| crystal | theory | maximum fraction of atoms other than O and H dissolved or released as gas at pH 5 to 9 and 0.6 to 1 V [%] | volume of O-bearing solid decomposition products relative to the original material where it is least stable (pH 5 to 9, 0.6 to 1 V) | max. ΔG_pbx (pH 5 to 9, 0.6 to 1 V) [eV atom⁻¹] | log₁₀ S_max (solubility S in mol kg⁻¹, pH 5 to 9, E = 0.6 to 1 V) |
|---|---|---|---|---|---|
| beta-lead phosphate | a Pourbaix diagram (r²SCAN+rVV10, with tabulated energies of ions and oxides) | 0.0 | 0.0 | 0.00 | -6.4 |